First-principles data

Q: What does HSE06 with spin-orbit coupling give for BaLi2GeSe4 (No. 121)?
A: The Eg^dir − Eg (HSE06+SOC) is 0.00 eV, the HSE06-calculated overall uniaxial share of spin polarisation at the valence band edge is 50 % and the valley splitting energy at the top of the valence band with the HSE06 hybrid functional is 0.000 meV.

Q: What does r2SCAN+rVV10 give for Ga2GeI2 (I-4m2)?
A: The E_form is -0.32 eV/atom.

Task: estimate the PET-OMat, Reuss's bound at 300 K, on a structure that the potential relaxed and DFT didn't result for ULi4O5 (No. 87).
Answer: MLIP-predicted bulk modulus (Reuss average) at 300 K 64.6 GPa

Q: What does r2SCAN+rVV10 give for MnCd3Se4 (No. 156)?
A: The crystallographic density Dx is 5.35 g cm⁻³, the energy relative to the most stable decomposition products is 14 meV atom⁻¹ and the cohesive energy per atom is 3.05 eV/atom.

Task: estimate the a learned potential, Reuss's bound at 300 K, on a structure that the potential relaxed and DFT didn't result for Sr2Pd3Ge4 (Cmcm).
Answer: MLIP-predicted bulk modulus (Reuss average) at 300 K 80.5 GPa

Task: estimate the G0W0 with spin-orbit coupling result for TlSeH (No. 36).
Answer: computed bandgap energy 2.42 eV

Task: estimate the HSE06, of the electrons alone, at long wavelengths result for LiLaO3H2 (No. 4).
Answer: birefringence Δn 0.108 and refractive index n 1.710

Task: estimate the PBEsol result for BaPtGe3 (I4mm).
Answer: ρ(300 K) 19.0 μΩ·cm

Q: What does r2SCAN+rVV10 give for Cs3PSe4 (No. 62)?
A: The E_form is -1.10 eV/atom.

Q: What does rev-vdW-DF2 give for PbLi3F6 (No. 146)?
A: The magnetic moment is 0.04 Bohr magnetons per atom.

Task: estimate the r2SCAN result for Nb2Sn3CdBa6O18 (No. 164).
Answer: crystallographic density Dx 6.82 g cm⁻³, energy relative to the most stable decomposition products -5 meV atom⁻¹ and cohesive energy per atom 5.62 eV/atom

Q: What does r2SCAN give for ScSbSi2Te6 (R3)?
A: The electron density-of-states effective mass is 4.70 m_0, the lowest eigenvalue of the electron effective-mass tensor at the r2SCAN level is 0.97 m_0, the me* (r2SCAN, heaviest direction) is 12.25 m_0, the vertical energy gap from the conduction band edge to the next band up is 0.48 eV, the hole DOS mass is 2.98 m_0 and the lowest hole effective mass in any crystal direction is 0.55 m_0.

Task: estimate the r2SCAN with spin-orbit coupling result for K4PdH4Te (C2/m).
Answer: r2SCAN spin splitting at the conduction band minimum 0.000 meV, r2SCAN spin splitting at the valence band maximum 0.000 meV, CBM k-linear spin-splitting strength (r2SCAN+SOC) 0.00 eV Å, linear-in-k spin-splitting parameter of the valence band edge from r²SCAN 0.00 eV Å and r2SCAN VBM valley splitting 0.000 meV

Q: What does r2SCAN+rVV10 with independent particles and HSE06's gap, at long wavelengths give for Na2O2 (P-62m)?
A: The zero-frequency birefringence at the independent-particle level is 0.214 and the n(0) (IPA) is 1.53.

Q: What does r2SCAN give for anhydrous lithium hydroxide (No. 129)?
A: The crystallographic density Dx is 1.51 g cm⁻³, the energy relative to the most stable decomposition products is -74 meV atom⁻¹ and the cohesive energy per atom is 3.89 eV/atom.
In the lab, it shows a density of 1.5 g/cm³ (298 K) and a cohesive energy of 1111.1 kJ/mol, or 3.8387 eV per atom (298.15 K, atomisation enthalpy at 298 K).

Task: estimate the r2SCAN result for SmVO4 (Ia-3d).
Answer: static dielectric constant κ 13.1
As measured, SmVO4 (I41/amd) has a static permittivity of 11.7 (polycrystal, 96% dense, microwave dielectric measurement).